Simulation summary

1. MoNbS₂Se₂ (space group Pm, no. 6): LDA (remark: doubtful: it includes the strain energy of another functional's geometry) energy of formation -1.01 eV per atom
2. CuNiCo₃ (space group R3m, no. 160), +1.6% uniaxial strain along [0001]: GGA-PBEsol (remark: doubtful) mean transverse strain -0.313 %
3. zinc-blende SiGe (space group F-43m), +1.2% biaxial strain in the (110) plane: Tersoff (force field) (remark: without LO-TO splitting) top optical phonon 442 cm⁻¹ [experimental value: Si0.5Ge0.5 (diamond-type random alloy, Fd-3m): highest zone-centre phonon 490 cm⁻¹ (film, 300 K, Raman scattering)]
4. MnMgSe₂ (space group Cm, no. 8): GGA-PBE volume 26.4 Å³ per atom
5. ScTaSbP (space group P-6m2), +2.4% uniaxial strain along [1-100]: GGA-PBEsol density of states within about 0.2 eV of the Fermi level 0.396 states/eV per atom, energy relative to the unstrained cell 3.288 meV/atom, uniaxial stress, positive in tension 2.376 GPa
6. ordered Sc₀.₂₅Al₀.₂₅Ga₀.₅N (space group Pm, no. 6): r²SCAN+D3(BJ) mean electron mass 0.28 electron masses
7. WZrC (space group P3m1, no. 156): PW91 density of states within about 0.2 eV of the Fermi level 0.522 states/eV per atom, mean Fermi velocity 2.043 10⁵ m/s
8. GeSc₂SeTe₃ (space group Imm2, no. 44): r²SCAN volume 28.0 Å³ per atom
9. ordered Sc₀.₈In₀.₂N (space group R3̄m, no. 166): GGA-PBE volume 11.8 Å³ per atom
10. 3R-MoS2 (space group R3m), +2.25% biaxial strain in the (0001) plane, other dimensions held: LDA (remark: without LO-TO splitting) top optical phonon 459 cm⁻¹ [experimental value: unstrained MoS2 (P63/mmc): highest zone-centre phonon 470 cm⁻¹ (300 K, infrared reflectivity)]
11. Ga2InN3 (space group P-3m1), on the lattice of Sc2InN3: GGA-PBE mean distance to the nearest neighbour 2.276 Å, mean distance from the Ga site to its 6 nearest neighbours 2.254 Å
12. cubic double perovskite MoZnSr₂O₆, +0.75% biaxial strain in the (110) plane: GGA-PBEsol energy relative to the unstrained cell 0.983 meV/atom, mean in-plane stress, positive in tension 1.889 GPa
13. GaCuO₂ (space group P4mm, no. 99): PBE+D3(BJ) density of states within about 0.2 eV of the Fermi level 0.349 states/eV per atom, mean Fermi velocity 5.290 10⁵ m/s
14. ScGa3Al2N6 (space group Cm), +0.75% uniaxial strain along [100]: GGA-PBE lattice constant a 11.90 Å, lattice constant b 3.229 Å, lattice constant c 7.669 Å, density 4.566 g/cm³, mean distance to the nearest neighbour 1.941 Å, shortest distance from Ga to its first shell of neighbours 1.952 Å
15. CSi₂O₆ (space group C2, no. 5): GGA-PBEsol hole mass (harmonic mean over directions) 2.696 m_e, shear modulus (Hill average) 61.77 GPa, Young's modulus (Hill average) 147.2 GPa, Poisson's ratio (Hill average) 0.192, longitudinal speed of sound in a polycrystal 7.444 km/s
16. ZnPbSSe (space group R3m, no. 160): PW91 theoretical band gap 0.84 eV
17. ordered Al₀.₂₅In₀.₇₅P (space group P4̄3m, no. 215): HSE06@PBE theoretical smallest direct gap 1.986 eV [experimental value: Al0.25In0.75P (alloy, P63mc): band gap 2.05 eV (nanostructure, 300 K, cathodoluminescence)]
18. NbTaO₅ (space group P1, no. 1), P1 order with 33% unlike pairs: HSE (remark: doubtful: the cells may differ in a second way, such as a distortion that only some of them made, so their differences needn't come from the stated change) theoretical band gap 3.74 eV
19. chromatite (CrCaO₄): GGA-PBE mean electron mass 1.40 electron masses
20. Fe2Tl (space group Cmmm): BLYP (remark: not the ground state) density of states within about 0.4 eV of the Fermi level 0.921 states/eV per atom, largest spin moment on one atom 2.290 μB
21. MoW₂O₉ (space group Cmmm, no. 65): MACE-MPA-0 (machine-learned potential) lowest optical phonon at the zone centre (negative if imaginary) -234.5 cm⁻¹
22. B2 MnNi, +1% biaxial strain in the (001) plane: PET-OMat-S (machine-learned potential) energy relative to the unstrained cell 0.851 meV/atom, mean in-plane stress, positive in tension 1.124 GPa
23. ordered Hf₀.₅Zr₀.₅O₂ (space group I4̄m2, no. 119): r²SCAN bulk modulus 191 GPa
24. ordered PbHf₀.₅Ti₀.₅O₃ (space group P4/mmm, no. 123): MACE-MPA-0 (machine-learned potential) bulk modulus 173 GPa